First-principles data

Cs₂CdPb (Cmcm) / PBEsol+D3 (remark: doubtful: it includes the strain energy of another functional's geometry) / formation energy from the elements -0.17 eV per atom
Fe₂MnPd (Fm-3m), at 10 GPa / DFT-HSE06 / calculated Eg 0.00 eV
MnAl₆Si₂ (P-62m) / MACE-MPA-0 (machine-learned potential) / isotropic shear modulus μ (Hill approximation) 26.75 GPa / Young's modulus E in the Hill approximation 72.73 GPa / elastic stiffness c11 128.7 GPa / elastic stiffness c12 69.82 GPa / elastic stiffness c13 75.67 GPa / elastic stiffness c33 90.02 GPa
molybdenum disulfide (P-6m2), biaxially strained by +1.5% in the (0001) plane / r2SCAN+D3(BJ) / volume per atom 18.9 Å³ per atom [experimental value: unstrained MoS2 (R3m): volume 17.73 Å³/atom (diffraction)]